Compound & Symmetry & System & Functional & Remark & Result & expt. \\
\hline
M-NbGdO4 & - & Ir replacing Nb (IrNb), 1 in 4 & DFT-HSE06 & doubtful & calculated widest gap near the Fermi level 1.571 eV & undoped NbGdO4 (monoclinic fergusonite, C2/c): band gap = 4.93 eV (powder, UV-vis diffuse reflectance) \\
ZnMg2O3 & Cmmm & - & evGW0@PBEsol & - & calculated widest gap near the Fermi level 4.660 eV; calculated gap between filled and empty levels 4.660 eV & - \\
Rb12Zn6PTe11 & P1 & - & DFT-HSE06 & - & calculated widest gap near the Fermi level 1.364 eV; calculated gap between filled and empty levels 1.324 eV; largest spin moment on one atom 0.466 μB & - \\
K2Ca2PAs & P4mm & Si substituting for As, 1 in 4 & SCAN0 & doubtful & calculated widest gap near the Fermi level 1.302 eV; calculated gap between filled and empty levels 0.000 eV & - \\
La2Ti2SiO9 & C2/m & - & mTASK & - & calculated widest gap near the Fermi level 3.707 eV; calculated gap between filled and empty levels 3.707 eV & - \\
rhombohedral BiFeO3 & R3c & - & DD-RSH-CAM & - & calculated widest gap near the Fermi level 4.262 eV; calculated gap between filled and empty levels 4.262 eV; largest spin moment on one atom 4.334 μB & ordered moment = 4.11 μB (rhombohedrally distorted perovskite, single crystal, for Fe) \\
AlIn2N3 & R3 & - & WC & - & calculated widest gap near the Fermi level 0.612 eV; calculated gap between filled and empty levels 0.612 eV & - \\
ZnCd5S5Te & P3m1 & - & DFT-HSE06 & doubtful & calculated widest gap near the Fermi level 0.591 eV & - \\